Calculated properties

Calculations on L12 FePt3 (Pm-3m) with MACE-MPA-0 (machine-learned potential) (remark: not the ground state) yield a min. optical phonon freq. at Γ (imag. as negative) of 116.2 cm-1. Calculations on Rb6Au4BrCl (I4/mmm) with HSE06 hybrid DFT yield a volume per atom of 36 Å^3/atom. Calculations on tetragonal BaLi2AgZn (I4mm, tetragonal) with AM05 yield a volume per atom of 24 Å^3/atom. Calculations on cubic TiRuAl2 (Fm-3m, cubic) with HISS yield a calculated band gap of 0.0 eV. With HSE06 hybrid DFT, we obtain for WNbGeSi3 (P4/mmm) a calculated band gap of 0.0 eV. Calculations on monoclinic NaAuSnSe2 (P2/c, monoclinic) with MACE-MPA-0 (machine-learned potential) yield a min. optical phonon freq. at Γ (imag. as negative) of 30.36 cm-1. Calculations on monoclinic Cd2ZnO3 (Cc, monoclinic) with SevenNet-0 (machine-learned potential) yield a heat of formation of -1.2 eV per atom. With MACE-MPA-0 (machine-learned potential), we obtain for LuCu4Au (F-43m) a Hill-averaged shear modulus GH of 46.38 GPa, a polycrystalline Young's modulus (Hill) of 122.5 GPa, an elastic stiffness constant C11 of 167.7 GPa, an elastic stiffness constant C12 of 87.36 GPa, an elastic stiffness constant C44 of 51.06 GPa and a Voigt-Reuss-Hill Poisson ratio ν_VRH of 0.321. With r²SCAN+SOC, we obtain for orthorhombic La2ZnHg5Si2 (Amm2, orthorhombic) an electronic density of states near the Fermi level (within about 0.4 eV) of 0.310 states/eV per atom and a mixing enthalpy with respect to I4mm LaZn3Si and I4mm LaHg3Si of -8.845 meV per atom. Calculations on tetragonal In3Al2P5 (I-4m2, tetragonal) with DFT (PBEsol) yield a min. optical phonon freq. at Γ (imag. as negative) of 55.57 cm-1. Calculations on rhombohedral CaTaP2 (R-3m, rhombohedral) with PET-OMAD-S (machine-learned potential) yield a K0 of 102 GPa. Calculations on monoclinic Fe2P2O7 (C2/m, monoclinic) with mTASK yield a largest on-site spin moment of 3.794 Bohr magnetons. Calculations on BaLaAu2Zn2 (P-3m1) with mBEEF yield an electronic density of states near the Fermi level (within about 0.2 eV) of 0.610 states/eV per atom. Calculations on monoclinic Au2Cu2In (C2/m, monoclinic) with rMS-RPBEl yield a calculated band gap of 0.0 eV. With MACE-MPA-0 (machine-learned potential), we obtain for Ta2W3Mn (R-3m) (remark: without LO-TO splitting) an ω_max(Γ) of 244 cm-1. Calculations on triclinic MgHg3Zn2S2Se4 (P1, triclinic) with DFT (PBEsol) yield a volume per atom of 25 Å^3/atom. Calculations on MgPb2Ge2S5 (R3m) (on the lattice of MgPb2Sn2S5) with DFT (PBEsol) yield a mean NN distance of 2.755 Å and a Ge-site bond length averaged over the 6 nearest neighbours of 2.783 Å. With B3LYP, we obtain for Zn3Se2Te (Imm2) a calculated min. direct gap of 2.011 eV, a Hill-averaged shear modulus GH of 27.05 GPa, a polycrystalline Young's modulus (Hill) of 68.83 GPa, a Voigt-Reuss-Hill Poisson ratio ν_VRH of 0.272, a speed of sound (longitudinal, polycrystalline) of 4.117 km/s and a transverse sound velocity vt of the polycrystalline aggregate of 2.304 km/s. Calculations on Mg4LaZn (P4/mmm) with WC yield a heat of formation of 0.0 eV per atom. Calculations on Ba2CuAgO8 (P1) with LDA+U (remark: doubtful: it relaxed to a cell whose proportions differ from the given one's by over 8%) yield a volume per atom of 14 Å^3/atom. Calculations on rhombohedral MgYCu3Ag (R3m, rhombohedral) with HSE06 hybrid DFT yield an electronic density of states near the Fermi level (within about 0.2 eV) of 0.375 states/eV per atom. Calculations on monoclinic Cu2CdPbS2Se2 (C2, monoclinic) (on the lattice of Cu2CdGeS2Se2) with HISS+SOC (remark: doubtful) yield a calculated min. direct gap of 0.764 eV. With DFT (PBEsol), we obtain for Ba6Sr2MgCa3 (Imm2) (+1.5% uniaxial strain along [100]) a volume per atom of 48 Å^3/atom. With DFT-LDA, we obtain for tetragonal BeCd2HgTe4 (I-42m, tetragonal) a K0 of 50 GPa. Calculations on rhombohedral Ca2PI (R3m, rhombohedral) with r2SCAN meta-GGA yield a min. optical phonon freq. at Γ (imag. as negative) of 56.39 cm-1, a mean phonon thermal conductivity κph at a temperature of 300 K of 2.169 W/m-K, a phonon thermal conductivity perpendicular to the c-axis at 300 K of 2.699 W/m-K, a c-axis phonon thermal conductivity κph at T = 300 K of 1.110 W/m-K and an average κL at 300 K (isotopically pure) of 2.179 W/m-K. With SevenNet-0+D3(BJ) (machine-learned potential), we obtain for trigonal Zn2SCl2 (P-3m1, trigonal) a min. optical phonon freq. at Γ (imag. as negative) of 62.55 cm-1. With MACE-MPA-0 (machine-learned potential), we obtain for Zr2Nb2CoIrSi4 (C222) a Hill-averaged shear modulus GH of 48.13 GPa, a polycrystalline Young's modulus (Hill) of 131.8 GPa, a Voigt-Reuss-Hill Poisson ratio ν_VRH of 0.369, a speed of sound (longitudinal, polycrystalline) of 5.570 km/s, a transverse sound velocity vt of the polycrystalline aggregate of 2.538 km/s and an elastic Debye temperature θD of 336.2 K. With HSE06+BSE, we obtain for monoclinic HfZrO4 (Pc, monoclinic) (+1% biaxial strain in the (001) plane, other dimensions held) an electron–hole binding energy of the lowest direct excitonic state of 0.621 eV, an energy of the first bright exciton of 5.182 eV and a real part of the complex refractive index at 589 nm with excitonic effects of 2.302. Calculations on foordite (SnNb2O6) with DFT (PBEsol) yield a volume per atom of 13 Å^3/atom. In experiments on SnNb2O6 (C2/c), the volume is 12.87 Å³/atom (diffraction). With OFR2, we obtain for Sn3Sb2 (P-3m1) an electronic density of states near the Fermi level (within about 0.2 eV) of 0.493 states/eV per atom. Calculations on monoclinic BaCaS4 (P2/c, monoclinic) with MACE-MPA-0 (machine-learned potential) yield a Hill-averaged shear modulus GH of 11.77 GPa, a polycrystalline Young's modulus (Hill) of 31.98 GPa, a highest Γ-point phonon frequency of the simulation cell of 465.3 cm-1, a Voigt-Reuss-Hill Poisson ratio ν_VRH of 0.359, a speed of sound (longitudinal, polycrystalline) of 4.128 km/s and a transverse sound velocity vt of the polycrystalline aggregate of 1.939 km/s. Calculations on rhombohedral Nb2Ru3Co (R-3m, rhombohedral) with MACE-MPA-0 (machine-learned potential) (remark: without LO-TO splitting) yield an ω_max(Γ) of 273 cm-1.